Simulation summary

gamma-VH2 in Fm-3m, No. 225
functional: DFT (PBEsol)
DOS near EF (about ±0.2 eV): 0.453 states/eV per atom
mean Fermi velocity ⟨vF⟩: 3.554 10⁵ m/s
orientationally averaged unscreened plasma frequency: 5.161 eV
ρ × λ (directional average): 7.080 10⁻¹⁶ Ω m²

Mg3HgSe4 in P-43m, No. 215
functional: PET-OMat-S+D3(BJ) (machine-learned potential)
isotropic shear modulus μ (Hill approximation): 13.50 GPa
Young's modulus E in the Hill approximation: 37.12 GPa
single-crystal elastic constant C11: 59.50 GPa
single-crystal elastic constant C12: 44.50 GPa
single-crystal elastic constant C44: 20.00 GPa
Poisson's ratio (Voigt–Reuss–Hill average): 0.375

PbAg2S2 in P-3m1, No. 164
functional: PET-OMat-S (machine-learned potential)
softest optical mode frequency at q = 0 (negative if unstable): 43.53 cm^-1

AlB2-type HfB2 in P6/mmm, -1.6% uniaxial strain along [0001]
functional: r2SCAN meta-GGA
ρλ along the c-axis: 24.72 10⁻¹⁶ Ω m²
ΔE vs. the undeformed cell: 3.465 meV/atom
σ_uniaxial (tensile > 0): -6.852 GPa

BeZnS2 in P3m1, No. 156, +1% [0001] uniaxial strain
functional: DFT (PBEsol)
harmonic average of the effective mass of holes over crystal directions: 0.539 m_e
isotropic shear modulus μ (Hill approximation): 44.76 GPa
Young's modulus E in the Hill approximation: 113.9 GPa
single-crystal elastic constant C11: 141.9 GPa
single-crystal elastic constant C12: 55.76 GPa

ScTiN2 in P4/mmm, No. 123, (1+1) SL
functional: DFT (PBEsol)
mean free path le of conduction electrons at 300 K: 6.361 nm

wurtzite BN, under an applied pressure of 3 GPa
functional: GW (G0W0 from PBE)
theoretical minimum vertical band gap: 10.29 eV
expt.: BN (hexagonal (layered), P63/mmc): smallest direct gap = 6.42 eV (film, 300 K, photocurrent excitation spectroscopy)

GaSb, -3.6% biaxial strain in (001), no Poisson relaxation
functional: PW91
theoretical band gap: 0.46 eV
expt.: unstrained GaSb (cubic, F-43m): band gap = 0.7 eV (300 K)

MgZnO2 in R-3m, +1.6% uniaxial strain along [1-100], other dimensions held
functional: rigid-ion Morse (force field)
remark: without LO-TO splitting
highest phonon wavenumber at q = 0 (without LO–TO splitting): 693 cm^-1

ZnSe, -2% biaxial strain parallel to (111)
functional: Stillinger-Weber (force field)
ΔE vs. the undeformed cell: 6.346 meV/atom
average in-plane stress (tensile positive): -2.326 GPa

BaSr3Cl8 in Pm-3m, No. 221
functional: PET-OMAD-S (machine-learned potential)
S-wave velocity of the polycrystalline material: 1.988 km s⁻¹
Debye temperature from elastic wave velocities: 217.4 K

MgBe2N2 in P-3m1, No. 164, +0.5% [0001] uniaxial strain
functional: PBE0
theoretical minimum vertical band gap: 7.085 eV